Calculated properties

CuAu-I-type platinum manganese was studied in PBEsol (remark: doubtful: the run may have ended in a false, metastable or unconverged electronic or spin state), where its atomic volume equals 13.9 Å3/atom. In experiments on it, the volume is 14.66 Å³/atom (diffraction).